Q: What does HSEsol give for LiBiS2 (#227)?
A: The volume is 21 Å³/atom.

Experiment gives LaSF (P4/nmm) a volume of 18.96 Å³/atom (diffraction).
Q: What does r2SCAN give for PbFCl-type lanthanum fluorosulfide?
A: The volume is 19 Å³/atom.

Q: What does r2SCAN+rVV10 give for Ag2Zn2Se3 (#119)?
A: The volume is 22 Å³/atom.

In the lab, PbZrO3 (Amm2) shows a volume of 14.36 Å³/atom (diffraction).
Task: estimate the r2SCANh result for PbZrO3 (Amm2).
Answer: volume 15 Å³/atom

Task: estimate the r2SCAN result for VFeSb (#216).
Answer: volume 17 Å³/atom

Task: estimate the HSE06 result for Ge3P5 (#12).
Answer: volume 27 Å³/atom

Task: estimate the PBEsol result for MgNbCoB6 (#51).
Answer: volume 9 Å³/atom

Q: What does r2SCAN+rVV10 give for CdAl2SnSb4 (I-4)?
A: The volume is 32 Å³/atom.

Q: What does r2SCAN give for Ti3Tl (#223)?
A: The volume is 18 Å³/atom.

Q: What does r2SCANh give for Ti4Ta2O13 (#46)?
A: The volume is 10 Å³/atom.

Q: What does r2SCAN give for Zr6Re2Os (Cmcm)?
A: The volume is 20 Å³/atom.

Q: What does r2SCAN give for Pd5SnGe2 (#140)?
A: The volume is 16 Å³/atom.